Computed values

Q: What does HSE06 hybrid DFT give for HgZn2Te3 in No. 156?
A: The calculated smallest direct gap is 1.067 eV.

Task: estimate the r2SCAN meta-GGA result for AlGa3N4 in No. 25.
Answer: calculated smallest direct gap 2.721 eV
In experiments on AlGa3N4 (alloy, P63mc), the band gap is 3.95 eV (film, 106 nm, 300 K, spectroscopic ellipsometry).

Q: What does r2SCAN meta-GGA give for Ga5AlP5As in P3m1?
A: The calculated smallest direct gap is 1.629 eV.

Task: estimate the HSE06 hybrid DFT result for ScInAl2N4 in P2/m (+2% biaxial strain in the (001) plane, other dimensions held).
Answer: calculated smallest direct gap 3.121 eV

Q: What does DFT-LDA give for post-perovskite MgSiO3?
A: The calculated smallest direct gap is 5.322 eV.
Experiment gives MgSiO3 (enstatite, Pbca) a band gap of 8.8 eV (300 K, normal-incidence specular reflectance).

Q: What does LMBJ give for ScGaCO in No. 166?
A: The calculated smallest direct gap is 1.836 eV.

Task: estimate the HSE06 hybrid DFT result for InAl5As6 in C222.
Answer: calculated smallest direct gap 2.131 eV, hole mass (harmonic mean over directions) 0.240 m_e, shear modulus (Hill average) 41.44 GPa, Young's modulus (Hill average) 104.4 GPa, Poisson's ratio (Hill average) 0.260 and Vickers hardness (empirical estimate) 6.257 GPa

Q: What does r2SCANh give for InGa4P2As3 in R3m (-2.4% biaxial strain in the (0001) plane)?
A: The calculated smallest direct gap is 1.698 eV, the energy relative to the unstrained cell is 15.00 meV/atom and the mean in-plane stress, positive in tension is -4.584 GPa.

Task: estimate the DFT-LDA result for CsBrCl2 in No. 166.
Answer: calculated smallest direct gap 2.543 eV

Task: estimate the DD-RSH-CAM result for CaSn2Se3 in No. 71 (+1.5% shear, axes [001] and [010]).
Answer: calculated smallest direct gap 0.861 eV

Task: estimate the DD-r2SCANH result for BeZn3S4 in No. 215.
Answer: calculated smallest direct gap 4.520 eV

Q: What does SOGGA11 give for RbKNaP in No. 186 (remark: doubtful: it relaxed to a cell whose proportions differ from the given one's by over 8%)?
A: The calculated smallest direct gap is 0.176 eV.

Q: What does MGGAC give for rock-salt CaO in Fm-3m (+2% biaxial strain in the (110) plane, other dimensions held)?
A: The calculated smallest direct gap is 4.833 eV.
As measured, unstrained CaO (NaCl type, Fm-3m) has a smallest direct gap of 6.88 eV (single crystal, 2 K, direct gap at X point).

Task: estimate the DD-RSH-CAM result for LiTaIrIn in No. 216.
Answer: calculated smallest direct gap 1.715 eV

Task: estimate the GGA-PBEsol result for Sn5CdSe6 in No. 12 (lattice fixed to that of Sn5GeSe6) (remark: doubtful: the gap is so narrow that the bands may be crossed or inverted).
Answer: calculated smallest direct gap 0.128 eV

Task: estimate the GGA-PBEsol result for Na2SiSeO6 in No. 146 (+2.25% (11-20) biaxial strain).
Answer: calculated smallest direct gap 2.806 eV